First-principles data

| Formula | Symmetry | measured | Functional | Remark | Result |
|---|---|---|---|---|---|
| CoAsP | P2₁, No. 4 | - | r²SCAN | - | linear pressure coefficient of Eg -1.5 meV/GPa; computed ∂Eg/∂(ln V) 0.24 eV; computed derivative of the smallest direct gap with respect to ln V 0.24 eV; bulk modulus 156 GPa |
| PdMnCuO₄ | Imma, No. 74 | - | r2SCAN+U | - | linear pressure coefficient of Eg 0.2 meV/GPa; computed ∂Eg/∂(ln V) -0.03 eV; computed derivative of the smallest direct gap with respect to ln V -0.01 eV; normalized volume derivative of the magnetic moment, (V/M)(dM/dV) 0.26; bulk modulus 164 GPa |
| SrLi₂SiO₄ | P3₁21, No. 152 | - | r²SCAN | - | linear pressure coefficient of Eg 40.4 meV/GPa; computed ∂Eg/∂(ln V) -3.88 eV; computed derivative of the smallest direct gap with respect to ln V -4.46 eV; bulk modulus 96.0 GPa |
| LaRhB₂O₆ | R-3, No. 148 | - | r²SCAN | - | linear pressure coefficient of Eg 13.5 meV/GPa; computed ∂Eg/∂(ln V) -2.13 eV; computed derivative of the smallest direct gap with respect to ln V -2.37 eV; bulk modulus 157 GPa |
| ZnWO4 | C2/c | ZnWO4 (wolframite, P2/c): bulk modulus 145 GPa | r2SCAN+rVV10 | - | linear pressure coefficient of Eg -108 meV/GPa; computed ∂Eg/∂(ln V) 4.59 eV; computed derivative of the smallest direct gap with respect to ln V 4.43 eV; bulk modulus 42.3 GPa |
| Ba2Sr2La2Cu6O13 | Fmm2 | - | r²SCAN | - | linear pressure coefficient of Eg 8.0 meV/GPa; computed ∂Eg/∂(ln V) -0.86 eV; normalized volume derivative of the magnetic moment, (V/M)(dM/dV) 1.66; bulk modulus 108 GPa |
| PdGeO₄ | C2/m, No. 12 | - | r2SCAN+rVV10 | - | linear pressure coefficient of Eg 13.0 meV/GPa; computed ∂Eg/∂(ln V) -0.64 eV; computed derivative of the smallest direct gap with respect to ln V -0.93 eV; bulk modulus 49.1 GPa |
| Bi₃AsS₆ | Cmc2₁, No. 36 | - | r2SCAN+rVV10 | - | linear pressure coefficient of Eg -77.9 meV/GPa; computed ∂Eg/∂(ln V) 2.53 eV; computed derivative of the smallest direct gap with respect to ln V 3.47 eV; bulk modulus 32.5 GPa |
| stannite-type SnFeCu₂Se₄ | - | - | r²SCAN | - | linear pressure coefficient of Eg 9.3 meV/GPa; computed ∂Eg/∂(ln V) -0.59 eV; computed derivative of the smallest direct gap with respect to ln V -1.36 eV; normalized volume derivative of the magnetic moment, (V/M)(dM/dV) 0.19; bulk modulus 64.1 GPa |
| Cu₃Ho₃Sb₄ | I-43d, No. 220 | - | r²SCAN | 4f levels left out | linear pressure coefficient of Eg -0.9 meV/GPa; computed ∂Eg/∂(ln V) 0.08 eV; computed derivative of the smallest direct gap with respect to ln V -0.63 eV; bulk modulus 85.2 GPa |
| C₅H₁₁CoNO₇S | P2₁, No. 4 | - | r2SCAN+rVV10 | - | linear pressure coefficient of Eg -4.9 meV/GPa; computed ∂Eg/∂(ln V) 0.13 eV; computed derivative of the smallest direct gap with respect to ln V 0.12 eV; normalized volume derivative of the magnetic moment, (V/M)(dM/dV) -0.01; bulk modulus 26.7 GPa |
| FeCsF₄ | P4/nmm, No. 129 | - | r2SCAN+U | - | linear pressure coefficient of Eg -15.4 meV/GPa; computed ∂Eg/∂(ln V) 0.69 eV; computed derivative of the smallest direct gap with respect to ln V 0.69 eV; normalized volume derivative of the magnetic moment, (V/M)(dM/dV) 0.01; bulk modulus 45.1 GPa |
| Rb₂SeF₆ | P-3m1, No. 164 | - | r²SCAN | - | linear pressure coefficient of Eg -19.1 meV/GPa; computed ∂Eg/∂(ln V) 0.54 eV; computed derivative of the smallest direct gap with respect to ln V -0.08 eV; bulk modulus 28.1 GPa |
| PdCa₄N₂ | Cmcm, No. 63 | - | r²SCAN | - | linear pressure coefficient of Eg 9.2 meV/GPa; computed ∂Eg/∂(ln V) -0.61 eV; computed derivative of the smallest direct gap with respect to ln V -0.64 eV; bulk modulus 66.1 GPa |
| YGd₃O₆ | R-3, No. 148 | - | r²SCAN | - | linear pressure coefficient of Eg 20.7 meV/GPa; computed ∂Eg/∂(ln V) -2.95 eV; computed derivative of the smallest direct gap with respect to ln V -3.16 eV; normalized volume derivative of the magnetic moment, (V/M)(dM/dV) 0.02; bulk modulus 142 GPa |
| Ca₄SiN₄ | P2₁/c, No. 14 | - | r²SCAN | - | linear pressure coefficient of Eg 44.0 meV/GPa; computed ∂Eg/∂(ln V) -3.98 eV; computed derivative of the smallest direct gap with respect to ln V -3.98 eV; bulk modulus 90.5 GPa |
| HgRbF₅ | C2/m, No. 12 | - | r²SCAN | - | linear pressure coefficient of Eg 14.4 meV/GPa; computed ∂Eg/∂(ln V) -0.29 eV; computed derivative of the smallest direct gap with respect to ln V -0.33 eV; bulk modulus 20.1 GPa |
| InSm₃S₆ | Pnnm, No. 58 | - | r²SCAN | 4f levels left out | linear pressure coefficient of Eg -27.1 meV/GPa; computed ∂Eg/∂(ln V) 2.26 eV; computed derivative of the smallest direct gap with respect to ln V 2.26 eV; bulk modulus 83.4 GPa |
| Ga₂MgSe₄ | R-3m, No. 166 | - | r2SCAN+rVV10 | - | linear pressure coefficient of Eg 52.6 meV/GPa; computed ∂Eg/∂(ln V) -1.81 eV; computed derivative of the smallest direct gap with respect to ln V -1.81 eV; bulk modulus 34.4 GPa |
| Cr₈Co₃NiS₁₆ | R3m, No. 160 | - | r²SCAN | - | linear pressure coefficient of Eg -25.2 meV/GPa; computed ∂Eg/∂(ln V) 2.29 eV; normalized volume derivative of the magnetic moment, (V/M)(dM/dV) 0.53; bulk modulus 91.0 GPa |
| CoBiSeO₆ | P-31c, No. 163 | - | r2SCAN+U | - | linear pressure coefficient of Eg -1.6 meV/GPa; computed ∂Eg/∂(ln V) 0.27 eV; computed derivative of the smallest direct gap with respect to ln V -0.46 eV; bulk modulus 168 GPa |
| AlH3 | Fd-3m | AlH3 (R-3c): bulk modulus 40 GPa (synchrotron powder XRD under pressure) | r²SCAN | - | linear pressure coefficient of Eg 106 meV/GPa; computed ∂Eg/∂(ln V) -3.99 eV; computed derivative of the smallest direct gap with respect to ln V 3.07 eV; bulk modulus 37.7 GPa |
| MgRhAsO6 | P-31c | - | r²SCAN | - | linear pressure coefficient of Eg -2.6 meV/GPa; computed ∂Eg/∂(ln V) 0.35 eV; computed derivative of the smallest direct gap with respect to ln V 0.76 eV; normalized volume derivative of the magnetic moment, (V/M)(dM/dV) 0.43; bulk modulus 131 GPa |
| Ta₁₀CoBa₄O₃₀ | Imm2, No. 44 | - | r2SCAN+U | - | linear pressure coefficient of Eg 12.1 meV/GPa; computed ∂Eg/∂(ln V) -2.05 eV; normalized volume derivative of the magnetic moment, (V/M)(dM/dV) -0.02; bulk modulus 169 GPa |
| C₇H₁₀N₂O₅ | P2₁, No. 4 | - | r2SCAN+rVV10 | - | linear pressure coefficient of Eg -73.9 meV/GPa; computed ∂Eg/∂(ln V) 1.43 eV; computed derivative of the smallest direct gap with respect to ln V 0.95 eV; bulk modulus 19.4 GPa |
| CaAl2B28 | P1 | - | r²SCAN | - | linear pressure coefficient of Eg -1.4 meV/GPa; computed ∂Eg/∂(ln V) 0.26 eV; bulk modulus 192 GPa |
| PdAs₂O₆ | P-31m, No. 162 | - | r²SCAN | - | linear pressure coefficient of Eg 1.8 meV/GPa; computed ∂Eg/∂(ln V) -0.28 eV; computed derivative of the smallest direct gap with respect to ln V -0.34 eV; normalized volume derivative of the magnetic moment, (V/M)(dM/dV) -0.01; bulk modulus 154 GPa |
| TiGa₂F₈ | C2/m, No. 12 | - | r2SCAN+U | - | linear pressure coefficient of Eg -35.2 meV/GPa; computed ∂Eg/∂(ln V) 1.65 eV; computed derivative of the smallest direct gap with respect to ln V 1.72 eV; bulk modulus 47.0 GPa |
| CdTl₄I₆ | P4/mnc, No. 128 | - | r2SCAN+rVV10 | - | linear pressure coefficient of Eg -124 meV/GPa; computed ∂Eg/∂(ln V) 2.38 eV; computed derivative of the smallest direct gap with respect to ln V 2.38 eV; bulk modulus 19.2 GPa |
| WMg₂CaO₆ | R3, No. 146 | - | r²SCAN | - | linear pressure coefficient of Eg 4.3 meV/GPa; computed ∂Eg/∂(ln V) -0.57 eV; computed derivative of the smallest direct gap with respect to ln V -0.76 eV; bulk modulus 134 GPa |
| Sr(OH)Br | C2/m | - | r²SCAN | - | linear pressure coefficient of Eg 105 meV/GPa; computed ∂Eg/∂(ln V) -2.91 eV; computed derivative of the smallest direct gap with respect to ln V -3.02 eV; bulk modulus 27.8 GPa |
| InBa₃B₉O₁₈ | P6₃/m, No. 176 | - | r²SCAN | - | linear pressure coefficient of Eg 70.1 meV/GPa; computed ∂Eg/∂(ln V) -3.79 eV; computed derivative of the smallest direct gap with respect to ln V -3.63 eV; bulk modulus 54.1 GPa |